Calculated properties

With r2SCAN+D3, we obtain for half-Heusler BiPtLu an average volume per atom of 24 Å3/atom. With rVV10, we obtain for B2 RhHf a formation energy from the elements of -0.8 eV atom⁻¹. When it is measured, the formation enthalpy is -191.6 kJ/mol (experimental value quoted from Topor and Kleppa). With HSE06+D3, we obtain for Heusler AlHfNi2 (space group Fm-3m) a formation energy from the elements of -0.7 eV atom⁻¹. Experiment gives AlHfNi2 (Fm-3m) a formation enthalpy of -232.8 kJ/mol (high-temperature direct synthesis calorimetry). Calculations on brunogeierite (iron orthogermanate) with PBEsol yield an average volume per atom of 10 Å3/atom. Experimentally, Fe2GeO4 (Fd-3m) has a volume of 10.63 Å³/atom (diffraction). Calculations on hexagonal close-packed thulium with AM05 (remark: 4f moments left out) yield a spin magnetic moment μS on the thulium atom of 0.00 μB. As measured, it has an ordered moment of 7 μB (hexagonal, for Tm, neutron diffraction). Calculations on tetragonal gadolinium rhodium silicide (GdRh2Si2) (space group I4/mmm) with PBE+D3 yield a formation energy from the elements of -1.2 eV atom⁻¹. With revPBE, we obtain for ilmenite iron(II) titanate a spin magnetic moment μS on the iron atom of 3.36 μB. When it is measured, the ordered moment is 4 μB (for Fe, approximate, neutron diffraction). With rVV10, we obtain for CaCu5-type LaNi5 (space group P6/mmm) a net magnetization of 0.2 μB per atom. With r2SCANh, we obtain for tetragonal CuSr2O2Br2 (space group I4/mmm) a cell length a of 3.971 Å and a unit-cell parameter c of 17.977 Å. Measurements on it find a = 3.991, c = 17.136 Å (single crystal, single-crystal X-ray diffraction). Calculations on 9R-BaRuO3 (space group R-3m) with revTPSS yield a net magnetization of 0.0 μB per atom. Experiment gives BaRuO3 (3C cubic perovskite, Pm-3m) a saturation moment per atom of 0.16 μB. With PBE+D3, we obtain for Cs2HfF6 (space group P-3m1) a highest Γ-point phonon frequency including LO-TO splitting of 560 cm-1. Calculations on tetragonal barium zirconium sulfide (Ba2ZrS4) (space group I4/mmm) with PBE+D3 yield a formation energy from the elements of -2.0 eV atom⁻¹.